Calculated properties

CdZn3O4 [R-3m]
functional: mBJ
conduction-band effective mass: 0.29 m0

tetragonal CoTa$_{2}$ [I4/mcm], -1% biaxial strain in the (110) plane
functional: MS0
remark: doubtful: the average over energy may be far from the value at the Fermi level itself, and can even change the other way
DOS within ~0.2 eV of E$_{F}$: 0.844 states/eV per atom

Mg6SO3Se2 [P1]
functional: DFT-PBEsol
static ε$_{r}$: 9

hexagonal GaInBP$_{3}$ [P6$_{3}$mc], -3% biaxial strain in the (0001) plane
functional: DFT-r2SCAN
a: 3.615 Å
c-axis lattice parameter: 19.17 Å
ρ$_{calc}$: 4.413 g cm⁻³
avg. NN distance r$_{NN}$: 2.191 Å
distance from gallium to the closest atom in its first coordination shell: 2.284 Å
largest Ga–ligand distance in the first coordination shell: 2.298 Å

rhombohedral MnCoO$_{3}$ [R3]
functional: SOGGA
volume: 9 Å3/atom

AgTaO3 [R-3c]
functional: PET-OMat-S (machine-learned potential)
volume: 12 Å3/atom
experiment: AgTaO3 (R3c): volume = 12.10 Å³/atom (diffraction)

rhombohedral MnGe$_{4}$SSe$_{4}$ [R3m]
functional: DFT-PBEsol
remark: not the ground state
net spin moment: 0.5 μB per atom

tetragonal Hf$_{3}$Se$_{2}$ [I4/mmm]
functional: rVV10
remark: without LO-TO splitting
highest phonon wavenumber at q = 0 (without LO–TO splitting): 184 1/cm

Ti6AgTe2 [P-62m]
functional: PET-OMAD-S (machine-learned potential)
C$_{44}$: 52.73 GPa
isotropic Poisson ratio (VRH): 0.337
longitudinal wave velocity of the polycrystalline aggregate: 5.194 km s⁻¹
S-wave velocity of the polycrystalline material: 2.574 km s⁻¹
θ$_{D}$ from the mean sound velocity: 329.0 K

In5As4Sb [R3m]
functional: SevenNet-0 (machine-learned potential)
minimum optical phonon frequency ω$_{min}$ at the Γ point (imaginary modes negative): 26.05 1/cm

tetragonal Zr$_{2}$SiGeO$_{8}$ [I-4]
functional: PET-OMAD-S (machine-learned potential)
bulk modulus K: 225 GPa

orthorhombic SnZnAgSc [Pmmm]
functional: PET-OMat-S (machine-learned potential)
formation energy: -0.3 eV per atom

Sr2LaTaO6 [C2/m]
functional: DFT-HSE06
computed electronic band gap: 5.1 eV

wurtzite CdSe, -2% biaxial strain in the (10-10) plane
functional: DFT-r2SCAN
remark: without LO-TO splitting
highest phonon wavenumber at q = 0 (without LO–TO splitting): 191 1/cm

tetragonal MgBaO$_{2}$ [P4/nmm]
functional: r2SCAN+rVV10
volume: 15 Å3/atom

L10 IrV
functional: PET-OMat-S (machine-learned potential)
minimum optical phonon frequency ω$_{min}$ at the Γ point (imaginary modes negative): 162.2 1/cm